Computed values

At the HSE06 level, NbRuAl (space group Cmcm) shows an electronic density of states near the Fermi level (within about 0.2 eV) of 0.304 states/eV per atom.
At the r²SCAN level, SrNi2Si2 (space group I4/mmm) (-3.6% equibiaxial strain in (001)) shows an electronic density of states near the Fermi level (within about 0.2 eV) of 0.556 states/eV per atom, a strain energy per atom of 23.79 meV/atom and an average in-plane stress (tensile positive) of -6.016 GPa.
At the GGA-PBEsol level, MoCu4 (space group R-3m) shows an electronic density of states near the Fermi level (within about 0.2 eV) of 0.502 states/eV per atom.
According to HSE06, Fe3PbGe2 (space group P-6m2) (on the lattice of Fe3Sn2Pb) has an electronic density of states near the Fermi level (within about 0.2 eV) of 0.298 states/eV per atom, a DOS spin polarization near EF of -1.42 % and a maximum local spin moment of 3.198 μ_B.
According to GGA-PBEsol, CuGePTe (space group R3m) has an electronic density of states near the Fermi level (within about 0.2 eV) of 0.325 states/eV per atom, a mean magnitude of the group velocity on the Fermi surface of 4.477 10⁵ m/s, a shear modulus (VRH average) of 14.66 GPa, a VRH Young's modulus of 41.04 GPa, an elastic stiffness coefficient c11 of 80.95 GPa and an elastic stiffness coefficient c12 of 69.83 GPa.
At the LDA level, NiGaAs (space group P4/nmm) shows an electronic density of states near the Fermi level (within about 0.2 eV) of 0.407 states/eV per atom.
At the rev-vdW-DF2 level, RuRh2Pt (space group I-4m2) shows an electronic density of states near the Fermi level (within about 0.2 eV) of 1.231 states/eV per atom and a mean magnitude of the group velocity on the Fermi surface of 4.364 10⁵ m/s.
According to r²SCAN, NiGe (space group P6_3/mmc) has an electronic density of states near the Fermi level (within about 0.2 eV) of 0.460 states/eV per atom and a mean magnitude of the group velocity on the Fermi surface of 7.143 10⁵ m/s.
According to HSE06, Zr4CN3 (space group Cmmm) has an electronic density of states near the Fermi level (within about 0.2 eV) of 0.241 states/eV per atom.
At the LDA level, YNi2Al (space group P4/mmm) shows an electronic density of states near the Fermi level (within about 0.2 eV) of 0.614 states/eV per atom and a mean magnitude of the group velocity on the Fermi surface of 4.555 10⁵ m/s.
At the GGA-PBEsol level, CaAgO2 (space group P4/mmm) shows an electronic density of states near the Fermi level (within about 0.2 eV) of 0.152 states/eV per atom and a mean magnitude of the group velocity on the Fermi surface of 8.235 10⁵ m/s.
At the r²SCAN level, ZrCr5Ga2 (space group P-4m2) shows an electronic density of states near the Fermi level (within about 0.2 eV) of 0.793 states/eV per atom.
According to LDA, Ga4PSb3 (space group R3m) has an electronic density of states near the Fermi level (within about 0.2 eV) of 0.042 states/eV per atom.
At the r²SCAN level, HfPt2Se4Te2 (space group P-3m1) (remark: doubtful) shows an electronic density of states near the Fermi level (within about 0.2 eV) of 0.275 states/eV per atom.
According to GGA-PBEsol, delafossite PdCoO2 (space group R-3m) (+0.5% uniaxial strain along [0001]) has an electronic density of states near the Fermi level (within about 0.2 eV) of 0.168 states/eV per atom, a mean magnitude of the group velocity on the Fermi surface of 5.107 10⁵ m/s, a direction-averaged Drude plasma frequency of 3.540 eV, a Drude plasma frequency for light polarized in the basal plane of 4.327 eV, a mean ρ0 × λ over crystal directions of 22.55 10⁻¹⁶ Ω m² and a ρλ perpendicular to the c-axis of 15.11 10⁻¹⁶ Ω m². Experimentally, PdCoO2 (R-3m) has a plasma energy of 0.285 eV (along c, at room temperature, from a fit to reflectance spectra, on a single crystal) and a plasma energy of 4.13 eV (in the basal plane, at 295 K, from the optical conductivity, on a single crystal).
At the LDA level, ZrVLi (space group P4/nmm) (at 2.5 GPa) shows an electronic density of states near the Fermi level (within about 0.2 eV) of 0.778 states/eV per atom.
At the r2SCAN+D3(BJ) level, Zr2TaSe4Te2 (space group P3m1) shows an electronic density of states near the Fermi level (within about 0.2 eV) of 0.367 states/eV per atom.
According to r²SCAN, Cr2O (space group P-3m1) (in the unit cell of V2O) has an electronic density of states near the Fermi level (within about 0.2 eV) of 0.735 states/eV per atom, a mean magnitude of the group velocity on the Fermi surface of 2.669 10⁵ m/s, a DOS spin polarization near EF of 63.36 % and a maximum local spin moment of 1.995 μ_B.
According to GGA-PBEsol, Mo4PdSi5 (space group P4/mmm) (on the lattice of Ru4PdSi5) (remark: doubtful) has an electronic density of states near the Fermi level (within about 0.2 eV) of 0.884 states/eV per atom.
At the GGA-PBEsol level, MoFe3Si2 (space group P4/mmm) (under uniaxial strain of +0.8% in the [001] direction) shows an electronic density of states near the Fermi level (within about 0.2 eV) of 0.598 states/eV per atom, a strain energy per atom of 0.788 meV/atom and a uniaxial stress (tension positive) of 2.417 GPa.
At the LDA level, MnAu2Ga (space group Fm-3m) (+2.4% [110] uniaxial strain, lateral dimensions fixed) shows an electronic density of states near the Fermi level (within about 0.2 eV) of 0.450 states/eV per atom, a mean magnitude of the group velocity on the Fermi surface of 7.233 10⁵ m/s, a DOS spin polarization near EF of -18.22 % and a maximum local spin moment of 3.728 μ_B.
At the HSE06 level, WMo2Ru5 (space group Fmm2) shows an electronic density of states near the Fermi level (within about 0.2 eV) of 0.495 states/eV per atom.
At the WC level, HfTiP (space group P-62m) shows an electronic density of states near the Fermi level (within about 0.2 eV) of 0.902 states/eV per atom.
At the r²SCAN level, W2TiSi2C5 (space group R3m) (under uniaxial strain of +3% in the [0001] direction) shows an electronic density of states near the Fermi level (within about 0.2 eV) of 0.328 states/eV per atom, a strain energy per atom of 11.41 meV/atom and a uniaxial stress (tension positive) of 10.37 GPa.